r2SCAN+rVV10 gives YCr₂As₃ in I4/mmm, No. 139 an atomic volume of 24.3 Å3/atom. r2SCAN predicts that SrCoMoN₃ in P2₁/m, No. 11 has an atomic volume of 14.1 Å3/atom. r2SCAN+U gives Sr₂MoO₄ in Cmce, No. 64 (spin-restricted) an atomic volume of 14.1 Å3/atom. r2SCAN predicts that RbTiCdAs₂ in Cmme, No. 67 (spin-restricted) has an atomic volume of 27.5 Å3/atom. r2SCAN+rVV10 gives NbAs3O3 in P21 (no spin) an atomic volume of 17.1 Å3/atom. r2SCAN gives La2ScN3 in P3 an atomic volume of 16.5 Å3/atom. r2SCAN+U predicts that LiV₅O₇F in R3m, No. 160 has an atomic volume of 10.7 Å3/atom. r2SCAN+rVV10 predicts that V₂O₅ in Cmcm, No. 63 has an atomic volume of 11.5 Å3/atom. Experiment gives V2O5 (Pmmn) a volume of 12.80 Å³/atom (292 K, diffraction). r2SCAN+U predicts that CrP2O7 in P21 has an atomic volume of 12.4 Å3/atom. r2SCAN gives CoCuGa₂ in Fm3̄m, No. 225 an atomic volume of 12.4 Å3/atom. r2SCAN predicts that W₆Ge in Cmcm, No. 63 has an atomic volume of 16.3 Å3/atom. r2SCAN+U+rVV10 predicts that Ni₃SnO₅ in Cm, No. 8 has an atomic volume of 10.7 Å3/atom. r2SCAN+rVV10 predicts that Ru₃As₂ in P2₁/c, No. 14 has an atomic volume of 14.7 Å3/atom. r2SCAN+U predicts that CsCuF₄ in I4/mcm, No. 140 has an atomic volume of 19.6 Å3/atom. r2SCAN+U gives KFe5Ti5F36 in P2/m an atomic volume of 15.2 Å3/atom. r2SCAN gives Li₃AlS₂ in P3̄m1, No. 164 an atomic volume of 17.2 Å3/atom.